Simulation summary

Calculations on SrZnH$_{4}$ (P4/mmm) with MACE-MPA-0 (machine-learned potential) yield a ΔE$_{f}$ of -0.01 eV atom⁻¹. With GGA-PBEsol, we obtain for chalcopyrite ZnSiAs2 (I-42d) (-2% biaxial strain in the (001) plane) (remark: without LO-TO splitting) an ω$_{max}$(Γ) of 401 cm^-1. With GGA-PBE, we obtain for WRuIr2O8 (Cmmm) (+0.5% biaxial strain in the (010) plane) a first-shell Ir bond distance (max.) of 2.037 Å and a lattice strain perpendicular to the (010) planes of -0.253 %. With WC, we obtain for BiLaO3 (R3c) (at 5 GPa) a calculated E$_{g}$ of 3.24 eV. Calculations on wurtzite indium(III) nitride (-1.5% uniaxial strain along [0001]) with vdW-DF-cx yield a cell volume per atom of 16.0 Å3/atom. In the lab, unstrained InN (P63mc) shows a volume of 15.39 Å³/atom (diffraction). Calculations on SbB$_{3}$N$_{4}$ (P-6m2) with rev-vdW-DF2 yield a cell volume per atom of 11.3 Å3/atom. With SevenNet-0 (machine-learned potential), we obtain for wurtzite cadmium(II) sulfide (remark: doubtful: it includes the strain energy of another functional's geometry) a ΔE$_{f}$ of -0.63 eV atom⁻¹. In the lab, CdS (P63mc) shows a formation enthalpy of -144.3 kJ/mol (wurtzite, 298 K). Calculations on W$_{2}$MoSi$_{6}$ (C222) (+2% biaxial strain in the (001) plane) with GGA-PBE yield a lowest Γ-point phonon frequency excluding acoustic modes (imaginary reported as negative) of 145.3 cm^-1.